tetragonal Cd2ZnSe3 (I-4m2, no. 119), under biaxial strain of -2% in the (001) plane by MACE-MPA-0+D3(BJ) (machine-learned potential) → V/N 26 Å³ per atom
LiAg2 (P-62m), -3.6% uniaxial strain along [1-100], other dimensions held by PBE → ⟨d_NN⟩ 2.670 Å, shortest Ag–X distance (X in the first shell) 2.627 Å, maximum first-shell Ag–neighbour separation r_max 2.959 Å
trigonal Ge7Si (P3m1, no. 156) by optB88-vdW → calculated E_gap 0.0 eV
SiSn (Fm-3m) by CHGNet 0.3.0 (machine-learned potential) → bulk modulus B 32 GPa
TiCuBi (P63/mmc) by SevenNet-l3i5 (machine-learned potential) (remark: doubtful: it relaxed to a cell whose proportions differ from the given one's by over 8%) → G_Hill 8.46 GPa, E_VRH 24.69 GPa, single-crystal elastic constant C11 111.4 GPa, single-crystal elastic constant C12 109.6 GPa, single-crystal elastic constant C13 83.92 GPa, single-crystal elastic constant C33 131.2 GPa
alpha-SnS (Pnma, no. 62) by rVV10 → G_Hill 17.86 GPa, E_VRH 45.03 GPa, VRH Poisson's ratio 0.260; vs lab value: shear modulus = 23.11 GPa (polycrystal, 97% dense, ultrasonic speeds), Young's modulus = 39.6 GPa (ultrasonic pulse echo), Poisson's ratio = 0.251 (polycrystal, 97% dense, ultrasonic longitudinal and transverse speeds)
Sc2O3 (R3m) by r2SCAN → V/N 12 Å³ per atom; vs lab value: Sc2O3 (Ia-3): volume = 11.92 Å³/atom (diffraction)
tetragonal Sr2MgWO6 (I4/m, no. 87), under biaxial strain of -1% in the (001) plane by PBE → V/N 13 Å³ per atom
tetragonal Co2HfPt2 (I4/mmm, no. 139) by PBE → density of states N(E) averaged over approximately E_F ± 0.2 eV 0.843 states/eV per atom, spin polarisation in the vicinity of the Fermi level -49.41 %, highest spin magnetic moment among all atomic sites 1.725 μB
orthorhombic HfSnO4 (P21212, no. 18) by PBEsol (remark: doubtful: the cells may differ in a second way, such as a distortion that only some of them made, so their differences needn't come from the stated change) → V/N 12 Å³ per atom
ThCr2Si2-type BaRu2As2 (I4/mmm, no. 139) by r2SCAN (remark: without LO-TO splitting) → top zone-centre optical mode 278 cm-1
orthorhombic Nb2O5 (Pbam, no. 55), under biaxial strain of +1.5% in the (010) plane by LDA (remark: doubtful) → hole effective mass (harmonic mean over directions) 5.521 mₑ
cubic CsPbF3 (Pm-3m, no. 221), under biaxial strain of -1.5% in the (001) plane by MACE-MPA-0 (machine-learned potential) → E_strained − E_unstrained 3.103 meV/atom, average in-plane stress (tensile positive) -1.450 GPa
orthorhombic SnPtS3Se (Ima2, no. 46) by SevenNet-0 (machine-learned potential) → E_form -0.3 eV/atom
monoclinic CdMnS2 (C2/m, no. 12), under biaxial strain of +1% in the (001) plane by PET-OMat-S (machine-learned potential) → E_strained − E_unstrained 1.544 meV/atom, average in-plane stress (tensile positive) 1.290 GPa
LiNO3 (R3m) by r2SCAN → volumetric mass density 2.089 g cm⁻³, ⟨d_NN⟩ 1.406 Å, unit-cell parameter a 4.944 Å, length of lattice vector c 7.767 Å, mean bond length between the Li site and its 9 nearest neighbours 2.558 Å; vs lab value: LiNO3 (R-3c): density = 2.38 g/cm³ (given as specific gravity)
hexagonal AlP (P-6m2, no. 187) by PBEsol → density of states N(E) averaged over approximately E_F ± 0.2 eV 0.316 states/eV per atom, average Fermi velocity 11.30 10⁵ m/s, E − E_WZ 406.3 meV/atom
SnPbGe2 (P-4m2), +1.5% uniaxial strain along [100] by SCAN → V/N 30 Å³ per atom
2H-SiC (P63mc, no. 186), +0.5% axial strain in the [0001] direction by HSE06@PBE → calculated E_gap 3.2 eV; vs lab value: unstrained SiC (2H, P63mc): band gap = 3.2 eV
SnBiSbTe4, two-dimensional (2D) nanosheet by LDA → conduction band minimum below the vacuum level 4.5 eV
tetragonal HfSiO (P4/nmm, no. 129) by PBE+D3(BJ) → volumetric mass density 9.645 g cm⁻³, ⟨d_NN⟩ 2.218 Å, unit-cell parameter a 3.267 Å, length of lattice vector c 7.179 Å, mean bond length between the O site and its 4 nearest neighbours 2.333 Å
Au, under 7.5 GPa by r2SCAN → calculated E_gap 0.0 eV; vs lab value: Au (Fm-3m) at ambient pressure: band gap = 0 eV (a metal, no gap)
La2BiAlO6 (R-3) by PBEsol → calculated direct band gap 2.304 eV
trigonal CdMn2SiO6 (P-3m1, no. 164) by PBEsol (remark: not the ground state) → V/N 11 Å³ per atom
trigonal AlGaP2 (P3m1, no. 156) by PBEsol → electron band mass 0.28 mₑ
monoclinic HfCSi4N8 (Pm, no. 6) by PET-OMAD-S (machine-learned potential) → lowest optical phonon frequency at Γ (imaginary shown as negative) -339.1 cm-1
rhombohedral InBP2 (R3m, no. 160), under biaxial strain of +1.2% in the (0001) plane by PBEsol → out-of-plane strain ε_⊥ for the (0001) orientation -0.556 %
rhombohedral NiFe (R-3m, no. 166) by PBE → E_form 0.0 eV/atom
SnGe3Si2N8 (Pm), +0.8% uniaxial strain along [100] by PBE+D3(BJ) → electron band mass 0.31 mₑ
orthorhombic CdHgS2 (Pmn21, no. 31), at the lattice parameters of CdHgSe2 by PBE → ⟨d_NN⟩ 2.684 Å, mean bond length between the S site and its 4 nearest neighbours 2.698 Å
cubic NdS (Fm-3m, no. 225), under biaxial strain of +2% in the (001) plane by r2SCAN (remark: doubtful: the cells may be in different spin or electronic states, so their differences needn't come from the stated change) → density of states N(E) averaged over approximately E_F ± 0.2 eV 1.225 states/eV per atom, average Fermi velocity 2.164 10⁵ m/s, spin polarisation in the vicinity of the Fermi level 77.42 %, highest spin magnetic moment among all atomic sites 3.102 μB, E_strained − E_unstrained -15.07 meV/atom, average in-plane stress (tensile positive) 1.452 GPa
tetragonal SnPbSi14 (P-42m, no. 111), at the lattice parameters of SnGeSi14 by LDA → ⟨d_NN⟩ 2.354 Å, mean bond length between the Pb site and its 4 nearest neighbours 2.525 Å